At the DFT (PBE) level, Ga1 Pb3 (P63/mmc) shows an a-axis length of 6.843 Å and a c of 5.784 Å.
At the DFT (PBE) level, BC8 Si shows an a-axis length of 6.657 Å, a density of 2.529 g/cm^3, an avg. NN distance r_NN of 2.339 Å and an average distance between Si and its 4 nearest neighbours of 2.381 Å. When it is measured, a = 6.636 Å (bc8) and the density is 2.559 g/cm³ (Si-III (gamma), cubic, metastable, after pressure release).
At the DFT (PBEsol) level, cadmium on the indium site (Cd_In) (site 1 of 3) in Ga1 In1 Te2 (Pm) (8.33% Cd) shows an a-axis length of 7.283 Å, a lattice parameter b of 4.281 Å, a c of 10.30 Å, an average distance from the impurity site to the 6 nearest atoms of 2.989 Å and a volumetric strain based on volume per atom of -0.333 %.
According to DFT (PBEsol), Co3 Ni3 Pt2 (Pmmm) has an a-axis length of 3.587 Å, a lattice parameter b of 3.638 Å and a c of 7.187 Å.
At the DFT (PBE) level, germanium on the arsenic site (Ge_As) (site 2 of 3) in As1 Ga1 In1 P1 (Pm) (1 in 6) shows an a-axis length of 5.946 Å, a lattice parameter b of 4.074 Å, a c of 12.39 Å, an average distance from the impurity site to the 4 nearest atoms of 2.575 Å and a volumetric strain based on volume per atom of 0.070 %.
According to DFT (PBEsol), lithium on the germanium site (Li_Ge) in Ge1 Sc2 Se2 Te2 (Imm2) (1 in 5) has an a-axis length of 5.583 Å, a lattice parameter b of 5.661 Å, a c of 11.20 Å, an average distance from the impurity site to the 6 nearest atoms of 2.830 Å and a volumetric strain based on volume per atom of -0.381 %.
According to DFT (PBEsol), Ag substituting for Ca in CaIn2O4 (I41/amd) (1 in 4) has an a-axis length of 6.556 Å, a c of 9.244 Å, an average distance from the impurity site to the 4 nearest atoms of 2.211 Å and a volumetric strain based on volume per atom of -0.529 %.
At the DFT (PBE) level, Al1 In1 P2 (P1) shows an a-axis length of 4.046 Å, a lattice parameter b of 9.058 Å and a c of 10.70 Å.
According to DFT (PBEsol), carbon on the nitrogen site (C_N) (site 4 of 4) in alpha-Si3N4 (P31c) (1 in 16) has an a-axis length of 7.811 Å, a c of 5.639 Å, an average distance from the impurity site to the 3 nearest atoms of 1.813 Å and a volumetric strain based on volume per atom of 1.024 %.
At the DFT (PBE) level, gallium on the platinum site (Ga_Pt) (next to 6 Cu and 6 Pt) in Cu3 Ir1 Pt2 (P3m1) (12.5% Ga) shows an a-axis length of 2.706 Å, a c of 13.12 Å, an average distance from the impurity site to the 12 nearest atoms of 2.698 Å and a volumetric strain based on volume per atom of -0.466 %.
According to DFT (PBE), Mn1 Sn2 (I4/mcm) has an a-axis length of 6.620 Å and a c of 5.401 Å. In experiments on it, a = 6.65, c = 5.43 Å (CuAl2 type (C16)).
At the DFT (PBE) level, titanium on the hafnium site (Ti_Hf) in Hf1 Mo4 Zr1 (F-43m) (1 in 4) shows an a-axis length of 7.575 Å, an average distance from the impurity site to the 16 nearest atoms of 3.164 Å and a volumetric strain based on volume per atom of -0.724 %.
According to DFT (PBEsol), Bi2 Pt1 (I4/mmm) has an a-axis length of 3.392 Å and a c of 12.66 Å.
According to r²SCAN+D3(BJ), Se8 Sn3 Ta1 (C2/m) has an a-axis length of 12.35 Å, a lattice parameter b of 7.596 Å, a c of 6.645 Å, a density of 6.229 g/cm^3, an avg. NN distance r_NN of 2.646 Å and a conventional unit cell angle β of 90.53 degrees.
According to r2SCAN meta-GGA, scandium on the titanium site (Sc_Ti) in B27-TiB (1 in 16) has an a-axis length of 6.136 Å, a lattice parameter b of 3.059 Å, a c of 4.581 Å, an average distance from the impurity site to the 7 nearest atoms of 2.438 Å and a volumetric strain based on volume per atom of 1.431 %.
According to DFT (PBEsol), Bi1 Li2 Nb1 O6 (R-3) has an a-axis length of 5.209 Å, a c of 14.30 Å, a density of 6.104 g/cm^3, an avg. NN distance r_NN of 1.970 Å and a minimum distance between any two atoms of 1.952 Å.
At the r2SCAN meta-GGA level, Mg substituting for Zn in ZnGeN2 (R-3m) (1 in 7) shows an a-axis length of 2.957 Å, a c of 15.07 Å, an average distance from the impurity site to the 6 nearest atoms of 2.213 Å and a volumetric strain based on volume per atom of -0.156 %.
At the DFT (PBEsol) level, barium on the potassium site (Ba_K) in K2 Ni1 O2 (I4/mmm) (under -1% of biaxial strain in the (001) plane, 1 in 10) shows an a-axis length of 3.879 Å, a c of 12.68 Å and a volumetric strain based on volume per atom of -0.071 %.
According to DFT (PBE), Nb1 O5 Ta1 (Pmn21) has an a-axis length of 3.858 Å, a lattice parameter b of 3.950 Å, a c of 13.06 Å, a density of 5.902 g/cm^3, an avg. NN distance r_NN of 1.885 Å and a minimum distance between any two atoms of 1.794 Å.
According to PBE+D3(BJ), antimony on the selenium site (Sb_Se) (site 2 of 4) in Pt5 S2 Se8 (P-3m1) (3.12% Sb) has an a-axis length of 3.739 Å, a c of 23.93 Å, an average distance from the impurity site to the 3 nearest atoms of 2.639 Å and a volumetric strain based on volume per atom of 0.646 %.
According to DFT (PBEsol), cobalt on the aluminum site (Co_Al) (site 1 of 3) in Al1 In1 N2 (P3m1) (1 in 9) has an a-axis length of 3.316 Å, a c of 16.29 Å, an average distance from the impurity site to the 4 nearest atoms of 1.997 Å and a volumetric strain based on volume per atom of 0.153 %.
At the r2SCAN meta-GGA level, tungsten on the molybdenum site (W_Mo) (site 2 of 2) in δ3-MoN (1 in 16) shows an a-axis length of 5.733 Å, a c of 5.648 Å, an average distance from the impurity site to the 6 nearest atoms of 2.158 Å and a volumetric strain based on volume per atom of 0.045 %.
According to DFT (PBEsol), chlorine on the carbon site (Cl_C) in Zr2AlC MAX phase (1 in 8) has an a-axis length of 3.315 Å, a c of 14.45 Å, an average distance from the impurity site to the 6 nearest atoms of 2.435 Å and a volumetric strain based on volume per atom of 0.959 %.
At the DFT (PBEsol) level, Pt substituting for Ir in IrCo3Si4 (R3) (1 in 4) shows an a-axis length of 6.344 Å, a c of 7.811 Å, an average distance from the impurity site to the 13 nearest atoms of 2.607 Å and a volumetric strain based on volume per atom of 0.290 %.
At the DFT (PBEsol) level, Ga3 In2 P5 (R3m) shows an a-axis length of 3.967 Å and a c of 48.83 Å.
According to r2SCAN meta-GGA, Cd1 O2 Zn1 (R3m) has an a-axis length of 3.373 Å, a c of 17.08 Å, a density of 6.210 g/cm^3, an avg. NN distance r_NN of 2.021 Å and a minimum distance between any two atoms of 1.938 Å.
According to DFT (PBE), Cd3 Sc1 (P63/mmc) has an a-axis length of 6.409 Å, a c of 4.895 Å, a density of 7.290 g/cm^3, an avg. NN distance r_NN of 3.067 Å and a minimum distance between any two atoms of 3.067 Å. When it is measured, a = 6.33, c = 4.853 Å (diffraction).
At the DFT (PBEsol) level, Ag2 Pd1 Sn1 (P21/m) shows an a-axis length of 4.874 Å, a lattice parameter b of 4.687 Å, a c of 6.025 Å, a density of 10.64 g/cm^3, an avg. NN distance r_NN of 2.791 Å and a conventional unit cell angle β of 90.58 degrees.
According to DFT (PBE), ScN (I4/mmm) (under -3% of biaxial strain in the (001) plane) has an a-axis length of 3.094 Å and a c of 4.602 Å.
According to PBE+D3(BJ), arsenic on the selenium site (As_Se) (next to 3 Ti) in Pt1 Se4 Ti1 (P-3m1) (6.25% As) has an a-axis length of 3.636 Å, a c of 10.72 Å, an average distance from the impurity site to the 3 nearest atoms of 2.569 Å and a volumetric strain based on volume per atom of -0.907 %.
At the PBE+D3(BJ) level, phosphorus on the sulfur site (P_S) (site 5 of 5) in Mo1 S5 Se3 W3 (Cm) (10% P) shows an a-axis length of 25.07 Å, a lattice parameter b of 3.209 Å, a c of 5.552 Å, an average distance from the impurity site to the 3 nearest atoms of 2.423 Å and a volumetric strain based on volume per atom of -0.836 %.
At the r2SCAN meta-GGA level, cadmium on the magnesium site (Cd_Mg) in Ag1 Mg2 (I4/mmm) (1 in 18) (remark: doubtful: the k-mesh, or the interpolation on it, may be too coarse) shows an a-axis length of 3.373 Å, a c of 10.12 Å, an average distance from the impurity site to the 14 nearest atoms of 3.143 Å and a volumetric strain based on volume per atom of -0.255 %.